Computed values

trigonal AgZn7Al4 intermetallic (#164); DFT-r2SCAN; atomic volume: 15.2 A^3/atom
monoclinic Tl2Pu3TeO12 (#5); DFT-r2SCAN; atomic volume: 18.2 A^3/atom
rhombohedral Mg4Pt2AgAu intermetallic (#166); DFT-r2SCAN; atomic volume: 16.5 A^3/atom
Sr2CaNpO6 (P21/c); DFT-r2SCAN; atomic volume: 15.1 A^3/atom
monoclinic Ca4Nb2O9 (calcium niobium oxide) (#14); DFT-r2SCAN; atomic volume: 12.8 A^3/atom
tetragonal Li3ScCd4 intermetallic (#123); DFT-r2SCAN; atomic volume: 18.8 A^3/atom
tetragonal Lu2Ti2O5Se2 (#139); DFT-r2SCAN; atomic volume: 15.4 A^3/atom
tetragonal Ca2Zn4InAl3 intermetallic (#115); DFT-r2SCAN; atomic volume: 20.1 A^3/atom
monoclinic PuHCl6 (#15); r2SCAN+rVV10; atomic volume: 28.1 A^3/atom
orthorhombic Sr6Zn5Al intermetallic (#65); DFT-r2SCAN; atomic volume: 29.7 A^3/atom
cubic Pd6Au2B (palladium gold boride) (#225); DFT-r2SCAN; atomic volume: 14.8 A^3/atom
orthorhombic CoNi3Ir2 intermetallic (#70); DFT-r2SCAN; atomic volume: 12.0 A^3/atom
monoclinic C7H12Cl6N6O6 (#5); r2SCAN+rVV10; atomic volume: 11.5 A^3/atom [measured: volume 12.30 Å³/atom (295 K, diffraction)]
Sr2Ni5Sn4 (C2/m); DFT-r2SCAN; atomic volume: 20.7 A^3/atom
tetragonal Y2MgRh4As3 (yttrium magnesium rhodium arsenide) (#115); DFT-r2SCAN; atomic volume: 17.6 A^3/atom
rhombohedral RbIn2NpBr6 (rubidium indium neptunium bromide) (#146); r2SCAN+U; atomic volume: 41.0 A^3/atom
cubic V3AuN (vanadium gold nitride) (#221); DFT-r2SCAN; atomic volume: 12.7 A^3/atom
monoclinic RbHgPuTe3 (rubidium mercury plutonium telluride) (#11); r2SCAN+rVV10; atomic volume: 37.0 A^3/atom
FeRh3Ir (P21/m); DFT-r2SCAN; atomic volume: 13.6 A^3/atom
monoclinic CuZnP4O12 (#15); r2SCAN+U; atomic volume: 11.7 A^3/atom
Rb2UHfO6 (Fm-3m); DFT-r2SCAN; atomic volume: 14.9 A^3/atom
trigonal TlHoGeCl6 (#149); r2SCAN+rVV10; atomic volume: 30.3 A^3/atom
hexagonal BaAg3In2 intermetallic (#191); DFT-r2SCAN; atomic volume: 24.8 A^3/atom
ScHf2Ir4Zn (R-3m); DFT-r2SCAN; atomic volume: 16.3 A^3/atom